First-principles data

* orthorhombic rhodium monogermanide (RhGe) [Pnma]: HSE06 volume per atom 14.8 Å^3/atom [measured: volume = 15.01 Å³/atom (diffraction)]